[LDA] dinickel phosphide (Ni2P) (P-62m), (10-10) surface plane, d_slab = 10.1 Å: density of electronic states g(E) within roughly 0.2 eV on either side of the Fermi level = 0.561 states/eV per atom
[RPBE] titanium molybdenum carbide TiMoC (P3m1): density of electronic states g(E) within roughly 0.2 eV on either side of the Fermi level = 0.612 states/eV per atom, mean Fermi velocity ⟨v_F⟩ = 1.984 10⁵ m/s
[PBEsol] CoPd (P63/mmc), (10-10) surface, 6.9 Å film: density of electronic states g(E) within roughly 0.2 eV on either side of the Fermi level = 1.180 states/eV per atom, spin polarization near the Fermi level = -76.39 %, highest spin moment of any atom = 1.956 Bohr magnetons
[PBE] GePb2 (I-4m2), (100) surface plane, d_slab = 7.0 Å: density of electronic states g(E) within roughly 0.2 eV on either side of the Fermi level = 0.265 states/eV per atom
[PBE] face-centered cubic lithium metal: density of electronic states g(E) within roughly 0.2 eV on either side of the Fermi level = 0.497 states/eV per atom, mean Fermi velocity ⟨v_F⟩ = 7.979 10⁵ m/s
[PBE] hafnium molybdenum nitride HfMoN2 (P-6m2): density of electronic states g(E) within roughly 0.2 eV on either side of the Fermi level = 0.276 states/eV per atom, mean Fermi velocity ⟨v_F⟩ = 2.461 10⁵ m/s
[r2SCAN+SOC] HfZrCu intermetallic (I4mm), (100) surface plane, d_slab = 7.9 Å: density of electronic states g(E) within roughly 0.2 eV on either side of the Fermi level = 0.939 states/eV per atom
[PBE] CoCuSi4 (R-3m): density of electronic states g(E) within roughly 0.2 eV on either side of the Fermi level = 0.276 states/eV per atom
[PBEsol] Co (Fm-3m): density of electronic states g(E) within roughly 0.2 eV on either side of the Fermi level = 1.135 states/eV per atom, mean Fermi velocity ⟨v_F⟩ = 3.794 10⁵ m/s, spin polarization near the Fermi level = -73.36 %, highest spin moment of any atom = 1.704 Bohr magnetons [measured: Co (cubic close-packed (fcc), nanocrystalline, Fm-3m): ordered moment = 1.8 μB (film, 21.6 nm, for Co, 300 K, SQUID magnetometry)]
[PBE] hcp hafnium (P63/mmc), (10-10) surface plane, d_slab = 11.1 Å: density of electronic states g(E) within roughly 0.2 eV on either side of the Fermi level = 1.290 states/eV per atom
[PBEsol] β-mercury, (101) surface plane, d_slab = 12.5 Å: density of electronic states g(E) within roughly 0.2 eV on either side of the Fermi level = 0.235 states/eV per atom
[revPBE] MoRu intermetallic (P-6m2): density of electronic states g(E) within roughly 0.2 eV on either side of the Fermi level = 0.890 states/eV per atom, mean Fermi velocity ⟨v_F⟩ = 5.174 10⁵ m/s
[vdW-DF2] rutile VO2 (P42/mnm): density of electronic states g(E) within roughly 0.2 eV on either side of the Fermi level = 0.475 states/eV per atom, spin polarization near the Fermi level = 98.05 %, highest spin moment of any atom = 1.033 Bohr magnetons
[r²SCAN] silver arsenide (Ag3As) (P63/mmc), (0001) surface plane, d_slab = 4.8 Å: density of electronic states g(E) within roughly 0.2 eV on either side of the Fermi level = 0.298 states/eV per atom
[LDA] IrPt intermetallic (R-3m): density of electronic states g(E) within roughly 0.2 eV on either side of the Fermi level = 1.304 states/eV per atom, mean Fermi velocity ⟨v_F⟩ = 5.008 10⁵ m/s
[WC] cubic Sn3Y, (111) surface plane, d_slab = 5.4 Å (remark: doubtful): density of electronic states g(E) within roughly 0.2 eV on either side of the Fermi level = 0.632 states/eV per atom
[PBEsol] NiAl5 (P2/m), (001) surface, 13.1 Å film (remark: doubtful: the cells may differ in a second way, such as a distortion that only some of them made, so their differences needn't come from the stated change): density of electronic states g(E) within roughly 0.2 eV on either side of the Fermi level = 0.462 states/eV per atom
[WC] AuCuSn2 intermetallic (Pnnm), (010) surface plane, d_slab = 7.2 Å: density of electronic states g(E) within roughly 0.2 eV on either side of the Fermi level = 0.500 states/eV per atom
[WC] Pt2Mo-type VNi2 (Immm), (001) surface, 3.8 Å film: density of electronic states g(E) within roughly 0.2 eV on either side of the Fermi level = 2.037 states/eV per atom
[PBE] MnP-type PdSi (Pnma), (001) surface, 12.1 Å film: density of electronic states g(E) within roughly 0.2 eV on either side of the Fermi level = 0.419 states/eV per atom
[PBEsol] MnSiSb2 (P3m1), (11-20) surface plane, d_slab = 4.0 Å: density of electronic states g(E) within roughly 0.2 eV on either side of the Fermi level = 0.319 states/eV per atom, spin polarization near the Fermi level = 2.03 %, highest spin moment of any atom = 4.165 Bohr magnetons
[PBEsol] Ti2Mo5 intermetallic (C2/m), (001) surface plane, d_slab = 13.9 Å: density of electronic states g(E) within roughly 0.2 eV on either side of the Fermi level = 0.988 states/eV per atom
[rev-vdW-DF2] tetragonal diplatinum silicide, (101) surface plane, d_slab = 16.4 Å: density of electronic states g(E) within roughly 0.2 eV on either side of the Fermi level = 0.299 states/eV per atom
[PBEsol] FeNi2 intermetallic (Pmmm), (110) surface plane, d_slab = 6.0 Å: density of electronic states g(E) within roughly 0.2 eV on either side of the Fermi level = 1.094 states/eV per atom, spin polarization near the Fermi level = -63.17 %, highest spin moment of any atom = 2.831 Bohr magnetons